Hf2N3V in P-3m1, #164; r²SCAN (remark: doubtful); average volume per atom 11 Å³ per atom
CsF6Rb2Sc in Fm-3m, #225; LDA; average volume per atom 20 Å³ per atom
NaSi6 in Cmcm; r²SCAN; average volume per atom 19 Å³ per atom
AlCaGa3 in I4mm, #107; GGA-PBEsol; average volume per atom 20 Å³ per atom
Rh3V2 in Immm, #71; r²SCAN; average volume per atom 14 Å³ per atom
Au4In3Sb in Cm; GGA-PBEsol; average volume per atom 21 Å³ per atom
RbBrF2 in R-3m; r2SCAN+D3(BJ); average volume per atom 26 Å³ per atom
Ba4MgSn in P4/mmm; N12; average volume per atom 47 Å³ per atom
AlCuFeTi in F-43m, #216; GGA-PBEsol; average volume per atom 13 Å³ per atom
delafossite CoCuO2; PET-OMAD-S (machine-learned potential); average volume per atom 10 Å³ per atom [measured: volume = 10.05 Å³/atom (diffraction)]
Cd5HgS3Se3 in Cm, #8; r²SCAN; average volume per atom 27 Å³ per atom
InS in I4/mcm, #140; HISS; average volume per atom 26 Å³ per atom [measured: InS (Pnnm): volume = 23.29 Å³/atom (diffraction)]
Al8CuPt3Ti4 in I4/mmm, #139; MACE-MPA-0 (machine-learned potential); average volume per atom 15 Å³ per atom
Pb4Sn4S4TeSe3 in Cm; GGA-PBEsol; average volume per atom 26 Å³ per atom
S2Sb5Se5 in C2/m, #12; GGA-PBEsol; average volume per atom 26 Å³ per atom
Pd4Au3In2 in C2/m; GGA-PBEsol; average volume per atom 16 Å³ per atom